Simulation summary

1. L12 TiPd₃: RPBE lattice parameter a 3.957 Å [lab value: a = 3.82 Å (diffraction)]